Simulation summary

crystal & space group & case & theory & remark & result & measured \\
\hline
ScAl3O6 & Pm, monoclinic & - & rSCAN & - & hole conductivity effective mass (directional harmonic mean) 2.366 m_e & - \\
Co2Cu2Al & Imm2, orthorhombic & uniaxial strain ε = -1.5% along [100] & optB88-vdW & - & D(E) averaged from about 0.2 eV below to about 0.2 eV above E_F 0.657 states/eV per atom; DOS spin polarization near E_F -36.43 %; highest spin magnetic moment among all atomic sites 1.382 μ_B & - \\
Cu2SnS3 & Cc & -3% biaxial strain in the (001) plane & PET-MAD-S 1.6 (machine-learned potential) & - & volume per atom 19.2 Å^3/atom & unstrained Cu2SnS3 (Cc): volume 20.06 Å³/atom (293 K, diffraction) \\
PTaO4 & Cmmm, orthorhombic & - & PBEsol & - & G_Hill 155.8 GPa; Young's modulus (Voigt–Reuss–Hill average) 394.5 GPa & - \\
GeSi2O6 & C2, monoclinic & +1% biaxial strain parallel to (001) & PBEsol & - & lattice constant a 8.756 Å; unit cell dimension b 4.976 Å; unit-cell edge length c 5.493 Å; theoretical density 3.120 g/cm^3; mean nearest-neighbour distance 1.639 Å; minimum distance from O to its nearest neighbors 1.623 Å & - \\
ordered Ta0.5Nb0.5P & P-6m2, hexagonal & - & TPSS & - & theoretical energy gap 0.00 eV & - \\
MgNi4O8 & R-3m & - & MACE-MPA-0 (machine-learned potential) & - & volume per atom 10.4 Å^3/atom & - \\
K2Pb2Se5 & C2/c, monoclinic & - & PET-OMat-S (machine-learned potential) & - & E_f -0.62 eV per atom & - \\
c-ZrO2 & - & - & PBEsol & - & static dielectric constant ε_0 40.3 & static permittivity 27.2 (cubic) \\
ordered Ge0.25Si0.75C & Pmm2, orthorhombic & at a pressure of 4 GPa & GFN1-xTB (tight binding) & - & volume per atom 11.6 Å^3/atom & - \\
MnSnCl6 & R3 & +3% biaxial strain in the (0001) plane, other dimensions held & LDA & - & highest spin magnetic moment among all atomic sites 4.726 μ_B & - \\
HfMoSe4 & P2/m, monoclinic & at the lattice parameters of HfVSe4 & PBE+D3(BJ) & - & DOS spin polarization near E_F -3.09 %; highest spin magnetic moment among all atomic sites 0.281 μ_B & - \\
Y2Mn2O7 & Fd-3m, cubic & -1% biaxial strain parallel to (110) & SevenNet-0 (machine-learned potential) & - & volume per atom 11.4 Å^3/atom & unstrained Y2Mn2O7 (Fd-3m): volume 11.06 Å³/atom (298 K, diffraction) \\
CuAu-ordered InGaP2 & P-4m2 & - & HSE06 & - & theoretical min. direct gap 1.613 eV & Ga0.5In0.5P (alloy, F-43m): band gap 1.9 eV (298 K, direct, random alloy (disordered Ga/In)) \\
MnVO4 & Imma, orthorhombic & - & r2SCAN & - & highest spin magnetic moment among all atomic sites 3.650 μ_B & - \\
LiF2 & - & sheet & r2SCAN & - & theoretical energy gap 0.00 eV & - \\
PbTi2SiO8 & P3m1 & at 1 GPa & LDA & - & theoretical energy gap 2.27 eV & - \\
SnSi11 & R3, rhombohedral & +3% biaxial strain parallel to (0001) & LDA & - & ΔE vs. the undeformed cell 23.61 meV/atom; mean in-plane stress (negative in compression) 5.816 GPa & - \\
KI & Fm-3m, cubic & at a pressure of 2 GPa & r2SCAN & - & theoretical energy gap 4.91 eV & KI (Fm-3m) at ambient pressure: band gap 6.34 eV \\
ordered In0.5Ga0.5N & R3m, rhombohedral & -1.2% biaxial strain parallel to (0001) & PBE & - & volume per atom 13.7 Å^3/atom & - \\
CdGeCO & P3m1, trigonal & - & RPBE & doubtful: it includes the strain energy of another functional's geometry & E_f 0.47 eV per atom & - \\
Pb2ZrTiO6 & Pmm2, orthorhombic & - & r2SCAN & doubtful: the cell's symmetry or starting geometry may have kept it from a lower structure & theoretical min. direct gap 2.707 eV & - \\
ordered Cd0.8Hg0.2Te & R3m, rhombohedral & +0.8% biaxial strain parallel to (0001) & Stillinger-Weber (force field) & - & volume per atom 34.3 Å^3/atom & - \\
Ga5P2As2Sb & Cm, monoclinic & - & PBEsol & - & E_f -0.29 eV per atom & - \\
In3GaAl2N6 & P3m1, trigonal & +0.5% biaxial strain parallel to (10-10) & PBEsol & - & ΔE vs. the undeformed cell 0.553 meV/atom; mean in-plane stress (negative in compression) 1.492 GPa & - \\
LaPtBi & F-43m, cubic & at the lattice parameters of DyPtBi & HSE06 & - & theoretical energy gap 0.53 eV & - \\
Al6PAs3Sb2 & Pmm2, orthorhombic & - & LDA & - & theoretical density 3.808 g/cm^3; mean nearest-neighbour distance 2.484 Å; lattice constant a 4.089 Å; unit cell dimension b 4.089 Å; unit-cell edge length c 17.24 Å; average Al-site bond length (4 nearest neighbors) 2.501 Å & - \\
Zr3Ag & Pm-3m, cubic & -0.5% biaxial strain parallel to (001) & PBEsol & - & theoretical density 7.753 g/cm^3; mean nearest-neighbour distance 3.056 Å; minimum distance from Ag to its nearest neighbors 3.056 Å; distance from silver to the furthest atom in its first coordination sphere 3.075 Å; perpendicular strain ε_⊥ along the (001) normal 0.676 % & - \\
GaB2N2As & P3m1, trigonal & - & PBEsol & - & E_f -0.12 eV per atom & - \\
hexagonal diamond Si & P63/mmc, hexagonal & biaxially strained by +1% in the (10-10) plane, cell otherwise fixed & SCC-DFTB (tight binding) & - & hole conductivity effective mass (directional harmonic mean) 0.188 m_e; ΔE vs. the undeformed cell 3.034 meV/atom; mean in-plane stress (negative in compression) 2.342 GPa & unstrained Si (Fd-3m): hole mass 0.49 m_e (300 K) \\
SnMoS4 & Imma, orthorhombic & - & PBEsol & - & distance from molybdenum to the furthest atom in its first coordination sphere 2.416 Å & - \\
ordered Hf0.25Zr0.75Se2 & Amm2, orthorhombic & - & r2SCAN & - & E_f -1.27 eV per atom & - \\